compound	space group	case	theory	remark	result	lab value
tetragonal PdLaSi	No. 109	+0.75% uniaxial strain along [110]	PBEsol+DMFT	-	calculated VBM–CBM gap 0.0 eV	-
cubic MgLiAs	No. 216	-	PET-MAD-S 1.6 (machine-learned potential)	-	directionally averaged lattice thermal conductivity κL at room temperature 11.82 W/(m K); orientation-averaged phonon thermal conductivity at room temperature for isotopically pure material 12.06 W/(m K)	-
YVOSe2	C2/m	at 10 GPa	HISS	-	magnetic moment 0.4 Bohr magnetons per atom	-
tetragonal SnAg₄Sb	No. 123	-	MS-PBEl	doubtful: it includes the strain energy of another functional's geometry	formation energy 0.0 eV per atom	-
rhombohedral CdSrS₂O₈	No. 148	-	PBEsol	-	V/N 12 Å^3/atom	-
alpha-aluminum trifluoride	No. 167	-	mBEEF	-	V/N 11 Å^3/atom	volume = 10.92 Å³/atom (diffraction)
L21 SnNi₂Ti	-	-	LDA	-	calculated VBM–CBM gap 0.0 eV	band gap = 0 eV (Heusler, a metal, no gap)
V2PtC	R3m	-	PET-OMat-S (machine-learned potential)	-	K0 223 GPa	-